- Sc2AlN3 in C2/m: PBE CBM effective mass 0.31 m0
- MnCoNi in P3m1: MACE-MPA-0 (machine-learned potential) atomic volume 11 Å³ per atom
- HfSi2(100) surface in Fddd, film thickness 6.3 Å: PBEsol vacuum work function 3.9 eV; vs observed: HfSi2 (Cmcm): work function 4.51 eV (298 K)
- Cs4HgCdTe2 in R-3m, neutral Cd-on-Hg antisite, in-plane biaxial strain of -2%, (0001) orientation (pseudocubic {111}), 32-atom simulation cell: PBE avg. 1NN radial relaxation around the defect (+ outward, − inward) 0.011 Å, displacement d_max of the most displaced host atom 0.012 Å
- SnSiO4 in Cmmm, (010) surface, 9.7 Å film: r²SCAN average distance from each atom to its closest neighbor 1.844 Å, separation of the film's two opposite outermost atomic planes 8.755 Å, minimum interatomic distance 1.719 Å
- Lu2Pd2In in P4/mbm, (100) surface, 11.4 Å film: PBEsol vacuum work function 3.4 eV
- Mg3P2(0001) surface in P-3m1, film thickness 13.0 Å: PBE computed minimum direct band gap 1.921 eV; vs observed: bulk Mg3P2 (Ia-3): band gap 1.6 eV (approximate value)
- WSiC2 in P3m1, Sc at the W position (site 1 of 3), 16.7% Sc doping: r2SCAN+D3(BJ)-ATM density of states N(E) averaged over approximately EF ± 0.4 eV 0.347 states/eV per atom
- ordered W0.75Mo0.25O3 in P4, neutral vacancy on the W sublattice (site 2 of 3), 32-site supercell: PBEsol (remark: doubtful) total magnetization of the cell 6 μB
- zinc-blende GaAs(110) surface in F-43m, film thickness 12.2 Å: HSE06@PBE ionisation energy 5.3 eV; vs observed: ionisation energy 5.49 eV ((110) face, photothreshold)
- Na14Mn2O9 in P-3, H substituting for O (site 3 of 3), 1 in 9: PBEsol ΔE_sub 4.2 eV
- Pt3Ni5Si8 in Cm, neutral vacancy on the Ni sublattice (site 4 of 4), 32-atom host supercell, chemical potentials taken from the elemental phases: PBE formation energy 1.5 eV
- MgZn3Si4N8 in P1: PBE average distance from Zn to its 4 nearest neighbors 2.071 Å
- MoVS4 in P-6m2, As at the S position (next to 3 V), substitution level 1/16: LDA density of states N(E) averaged over approximately EF ± 0.4 eV 0.463 states/eV per atom, degree of spin polarisation around EF -0.46 %, total magnetization of the cell 0.190 μB, max. atomic spin moment ms 0.043 μB
- ordered Ga0.5Al0.5N(11-20) surface in P3m1, film thickness 6.3 Å: vdW-DF (remark: doubtful: it includes the strain energy of another functional's geometry) surface energy 2.1 J m⁻²
- bcc Rb: LDA density of states N(E) averaged over approximately EF ± 0.4 eV 0.900 states/eV per atom
- Ag3O4 in P21/c: PBE lattice parameter a 3.789 Å, b lattice parameter 9.291 Å, c lattice constant 5.721 Å, crystal density 6.598 g/cm^3, average distance from each atom to its closest neighbor 2.064 Å, conventional unit cell angle β 104.4 °; vs observed: a = 3.579, b = 9.208, c = 5.677 Å (X-ray diffraction, on the paper's own axes)
- Ba3SrBi2 in Immm: PBE computed energy gap 0.0 eV
- CaCo2As2(101) surface in I4/mmm, film thickness 3.7 Å: PBEsol computed energy gap 0.0 eV
- PdCuSn2(010) surface in Pnnm, film thickness 14.1 Å: PBEsol (remark: doubtful) density of states N(E) averaged over approximately EF ± 0.2 eV 0.482 states/eV per atom
- Hf2Zr2Se5Te3 in Pm: PBE+D3(BJ) computed energy gap 0.0 eV
- In2AsSb in P3m1, Bi substituting for Sb (site 1 of 3), 1 in 9: PET-OMat-S (machine-learned potential) ΔE_sub 0.4 eV
- Ba2ZrTaO6 in Cmmm, Sr at the Ba position, substitution level 1/6: r²SCAN lattice parameter a 5.855 Å, b lattice parameter 5.858 Å, c lattice constant 8.289 Å, ⟨dNN⟩ (dopant site, 12-fold coordination) 2.904 Å, relative change in volume per atom -0.686 %
- AlTaO4(010) surface in Pbcn, film thickness 11.3 Å: PBEsol ionisation energy 7.1 eV
- C54 TiSi2 in Fddd, biaxially strained by +2.4% in the (001) plane: PBE lattice parameter a 4.919 Å, b lattice parameter 8.463 Å, c lattice constant 8.511 Å; vs observed: TiSi2 (Fddd): a = 4.8, b = 8.27, c = 8.55 Å (quoted from Rosenkranz and Frommeyer, on the paper's own axes)
- Cu3Au-type ZrIr3(111) surface, film thickness 9.2 Å: r²SCAN density of states N(E) averaged over approximately EF ± 0.2 eV 1.055 states/eV per atom
- trigonal Te in P3121: r2SCAN+D3(BJ) computed energy gap between occupied and unoccupied states 0.131 eV
- body-centered cubic Nb(110) surface, film thickness 4.7 Å: PBE density of states N(E) averaged over approximately EF ± 0.2 eV 1.421 states/eV per atom
- Y2Lu2SO5 in C2: r²SCAN (remark: doubtful) CBM effective mass 0.45 m0
- VGeSn(010) surface in Fdd2, film thickness 6.7 Å: PBEsol (remark: doubtful) surface energy 1.2 J m⁻²
- Si3CSn2 in Imm2, (010) surface, 17.7 Å film: rSCAN vacuum work function 4.5 eV
- ordered Sb2Se1.5Te1.5 in P-1, Pb at the Sb position (site 1 of 2), substitution level 1/12: r2SCAN+rVV10+SOC (remark: doubtful: it includes the strain energy of another functional's geometry) ΔE_sub -0.4 eV